Calculated properties

- Tb2Mn3Si5 (P4/mnc): r2SCAN modulus of rigidity 90.7 GPa, tensile modulus 212 GPa, Poisson's ratio 0.17, D_calc 6.64 g/cm^3, bulk modulus of elasticity 106 GPa, AU 0.02
- Mg2 O8 V3 (C2/m, no. 12): r2SCAN+U modulus of rigidity 56.7 GPa, tensile modulus 151 GPa, Poisson's ratio 0.33, D_calc 4.01 g/cm^3, bulk modulus of elasticity 145 GPa, AU 2.3
- α-eucryptite (LiAlSiO4): r2SCAN modulus of rigidity 50.7 GPa, tensile modulus 130 GPa, Poisson's ratio 0.28, D_calc 2.67 g/cm^3, bulk modulus of elasticity 98.6 GPa, AU 0.31 [measured: LiAlSiO4 (low eucryptite, trigonal): density = 2.67 g/cm³ (293 K)]
- In2 Si1 Te1 (I-42d, no. 122): r2SCAN+rVV10 modulus of rigidity 22.2 GPa, tensile modulus 57.7 GPa, Poisson's ratio 0.30, D_calc 5.08 g/cm^3, bulk modulus of elasticity 48.3 GPa, AU 0.60
- In6 Mg5 Sr1 (Cmmm, no. 65): r2SCAN modulus of rigidity 18.4 GPa, tensile modulus 48.0 GPa, Poisson's ratio 0.31, D_calc 5.09 g/cm^3, bulk modulus of elasticity 41.6 GPa, AU 0.18
- Ca3 F1 P2 (C2/c, no. 15): r2SCAN modulus of rigidity 25.0 GPa, tensile modulus 63.3 GPa, Poisson's ratio 0.27, D_calc 2.50 g/cm^3, bulk modulus of elasticity 45.0 GPa, AU 1.3
- F3 O1 Os1 (P212121, no. 19): r2SCAN modulus of rigidity 39.9 GPa, tensile modulus 93.4 GPa, Poisson's ratio 0.17, D_calc 7.20 g/cm^3, bulk modulus of elasticity 43.8 GPa, AU 0.61
- manganese(III) carbonate (P1, no. 1): r2SCAN+U modulus of rigidity 17.9 GPa, tensile modulus 45.5 GPa, Poisson's ratio 0.27, D_calc 2.66 g/cm^3, bulk modulus of elasticity 28.5 GPa, AU 1.5
- κ-Ga2O3 (Pna21): r2SCAN modulus of rigidity 76.9 GPa, tensile modulus 205 GPa, Poisson's ratio 0.33, D_calc 6.13 g/cm^3, bulk modulus of elasticity 201 GPa, AU 0.27 [measured: Ga2O3 (Pna21): Young's modulus = 256.1 GPa (film, (001) face, nanoindentation); Ga2O3 (corundum, R-3c): density = 6.44 g/cm³ (calculated from unit cell); Ga2O3 (β, C2/m): shear modulus = 88 GPa (298 K, Voigt average of measured single-crystal stiffnesses), Poisson's ratio = 0.295 (Voigt average from measured single-crystal stiffnesses), bulk modulus = 185 GPa (298 K, Voigt average of measured single-crystal stiffnesses)]
- Rh2Ir3 (I4/mmm): r2SCAN modulus of rigidity 207 GPa, tensile modulus 516 GPa, Poisson's ratio 0.25, D_calc 18.6 g/cm^3, bulk modulus of elasticity 340 GPa, AU 0.19
- Ga3 P1 Se3 (Pmn21, no. 31): r2SCAN modulus of rigidity 28.7 GPa, tensile modulus 71.0 GPa, Poisson's ratio 0.24, D_calc 4.77 g/cm^3, bulk modulus of elasticity 44.9 GPa, AU 1.0
- Ba3 Fe2 Mg1 O9 (P-3m1, no. 164): r2SCAN+U modulus of rigidity 75.6 GPa, tensile modulus 188 GPa, Poisson's ratio 0.24, D_calc 6.11 g/cm^3, bulk modulus of elasticity 122 GPa, AU 0.50
- Th6Mn23-type Zr6Fe23: r2SCAN modulus of rigidity 65.1 GPa, tensile modulus 170 GPa, Poisson's ratio 0.31, D_calc 7.50 g/cm^3, bulk modulus of elasticity 147 GPa, AU 0.12
- Ca2 Pt1 Si3 (P6/mmm, no. 191): r2SCAN modulus of rigidity 54.5 GPa, tensile modulus 134 GPa, Poisson's ratio 0.23, D_calc 4.83 g/cm^3, bulk modulus of elasticity 73.3 GPa, AU 0.85
- B2 PdCu: r2SCAN modulus of rigidity 49.9 GPa, tensile modulus 137 GPa, Poisson's ratio 0.37, D_calc 10.7 g/cm^3, bulk modulus of elasticity 174 GPa, AU 4.9
- L12 TmAl3: r2SCAN modulus of rigidity 73.3 GPa, tensile modulus 172 GPa, Poisson's ratio 0.17, D_calc 5.62 g/cm^3, bulk modulus of elasticity 87.0 GPa, AU 0.00 [measured: density = 5.598 g/cm³ (X-ray density)]
- Ca1 Rh1 Ti1 (P4/nmm, no. 129): r2SCAN modulus of rigidity 17.0 GPa, tensile modulus 46.5 GPa, Poisson's ratio 0.37, D_calc 4.74 g/cm^3, bulk modulus of elasticity 53.1 GPa, AU 1.3
- Hf1 Sc3 Zr2 (Pmmn, no. 59): r2SCAN modulus of rigidity 28.9 GPa, tensile modulus 76.2 GPa, Poisson's ratio 0.32, D_calc 5.76 g/cm^3, bulk modulus of elasticity 69.3 GPa, AU 2.5
- Cu6 Ge1 Zn5 (P2/m, no. 10): r2SCAN modulus of rigidity 31.3 GPa, tensile modulus 86.8 GPa, Poisson's ratio 0.39, D_calc 8.54 g/cm^3, bulk modulus of elasticity 129 GPa, AU 8.2
- Ba2 O3 Sr1 (Immm, no. 71): r2SCAN modulus of rigidity 42.1 GPa, tensile modulus 107 GPa, Poisson's ratio 0.28, D_calc 5.71 g/cm^3, bulk modulus of elasticity 79.7 GPa, AU 0.04
- K2CoP4O12 (Cc): r2SCAN+U modulus of rigidity 25.7 GPa, tensile modulus 63.6 GPa, Poisson's ratio 0.23, D_calc 2.88 g/cm^3, bulk modulus of elasticity 38.4 GPa, AU 0.30
- Cr1 Ir2 V1 (P4/mmm, no. 123): r2SCAN modulus of rigidity 145 GPa, tensile modulus 368 GPa, Poisson's ratio 0.27, D_calc 14.9 g/cm^3, bulk modulus of elasticity 266 GPa, AU 0.45
- Rh1 S8 Sn4 (R-3m, no. 166): r2SCAN modulus of rigidity 35.5 GPa, tensile modulus 88.1 GPa, Poisson's ratio 0.24, D_calc 4.79 g/cm^3, bulk modulus of elasticity 56.4 GPa, AU 0.03
- AgIn5Se4S4 (P-42m): r2SCAN+rVV10 modulus of rigidity 14.9 GPa, tensile modulus 39.1 GPa, Poisson's ratio 0.31, D_calc 4.99 g/cm^3, bulk modulus of elasticity 33.6 GPa, AU 1.4
- K2IrCl5·H2O (Pnma, no. 62): r2SCAN modulus of rigidity 8.5 GPa, tensile modulus 21.9 GPa, Poisson's ratio 0.30, D_calc 3.31 g/cm^3, bulk modulus of elasticity 17.5 GPa, AU 0.98
- V12IrSn3 (Pmmm): r2SCAN modulus of rigidity 73.4 GPa, tensile modulus 187 GPa, Poisson's ratio 0.28, D_calc 8.12 g/cm^3, bulk modulus of elasticity 140 GPa, AU 0.42
- Al1 Ni8 Sc3 (R3m, no. 160): r2SCAN modulus of rigidity 63.6 GPa, tensile modulus 169 GPa, Poisson's ratio 0.33, D_calc 6.73 g/cm^3, bulk modulus of elasticity 162 GPa, AU 0.36
- ordered AgInTe0.5S1.5 (C2, no. 5): r2SCAN+rVV10 modulus of rigidity 13.3 GPa, tensile modulus 37.0 GPa, Poisson's ratio 0.39, D_calc 5.29 g/cm^3, bulk modulus of elasticity 54.9 GPa, AU 1.1
- WNi4 (I4/m): r2SCAN modulus of rigidity 106 GPa, tensile modulus 279 GPa, Poisson's ratio 0.32, D_calc 12.2 g/cm^3, bulk modulus of elasticity 263 GPa, AU 1.2 [measured: WNi4 (alloy, Fm-3m): Young's modulus = 253 GPa (film, nanoindentation)]
- CsCl-type rubidium iodide: r2SCAN+rVV10 modulus of rigidity 9.4 GPa, tensile modulus 23.5 GPa, Poisson's ratio 0.25, D_calc 4.23 g/cm^3, bulk modulus of elasticity 15.6 GPa, AU 0.41 [measured: bulk modulus = 13.7 GPa (extrapolated to zero pressure, where this structure is unstable, at 300 K, by x-ray diffraction under compression, on a polycrystal); RbI (Fm-3m): shear modulus = 5 GPa, Young's modulus = 13 GPa (polycrystal, 298 K), Poisson's ratio = 0.31 (polycrystal, 298 K); RbI (rock salt, Fm-3m): density = 3.551 g/cm³ (single crystal, 295 K, X-ray)]
- Fe1 N6 Ti5 (C2/m, no. 12): r2SCAN modulus of rigidity 183 GPa, tensile modulus 451 GPa, Poisson's ratio 0.24, D_calc 5.54 g/cm^3, bulk modulus of elasticity 284 GPa, AU 0.04
- C2 Ta1 V1 (R-3m, no. 166): r2SCAN modulus of rigidity 223 GPa, tensile modulus 533 GPa, Poisson's ratio 0.19, D_calc 10.5 g/cm^3, bulk modulus of elasticity 291 GPa, AU 0.03